Computed values

[rSCAN] ordered TiSi0.5Ge0.5 (space group P-6m2, No. 187): cell volume per atom = 17.4 Å3/atom
[revTPSS] rocksalt aluminium nitride: cell volume per atom = 8.3 Å3/atom; vs lab value: AlN (P63mc): volume = 10.43 Å³/atom (diffraction)
[PBEsol] In2GaNAs2 (space group P3m1, No. 156): cell volume per atom = 22.3 Å3/atom
[PBE+D4] simple cubic elemental selenium, under 4 GPa pressure: cell volume per atom = 20.9 Å3/atom; vs lab value: Se (P21/c) at ambient pressure: volume = 30.28 Å³/atom (diffraction)
[PET-OMAD-S (machine-learned potential)] scandium monotelluride (ScTe) (space group P6_3mc, No. 186): cell volume per atom = 32.4 Å3/atom; vs lab value: ScTe (P63/mmc): volume = 24.71 Å³/atom (293 K, diffraction)
[PBE+D3(BJ)] TaWS3Se (space group P3m1, No. 156), +2% equibiaxial strain in (0001): cell volume per atom = 19.4 Å3/atom
[LDA] Ti4CN3 (space group C2/m, No. 12), +0.8% strain applied along the [100] axis: cell volume per atom = 9.3 Å3/atom
[PBEsol+D3] 2H-tin(IV) sulfide, +1.6% equibiaxial strain in (0001): cell volume per atom = 22.0 Å3/atom
[SCAN] rocksalt cadmium(II) oxide, under 4 GPa pressure: cell volume per atom = 12.7 Å3/atom; vs lab value: CdO (Fm-3m) at ambient pressure: volume = 12.94 Å³/atom (diffraction)
[PET-OMAD-S (machine-learned potential)] Au3CuSn4 (space group C2/m, No. 12): cell volume per atom = 21.4 Å3/atom
[PBEsol] InH2F (space group P4/mmm, No. 123): cell volume per atom = 15.1 Å3/atom
[PET-MAD-S 1.6 (machine-learned potential)] YLuGa2O6 (space group I-42m, No. 121), under 10 GPa pressure: cell volume per atom = 10.3 Å3/atom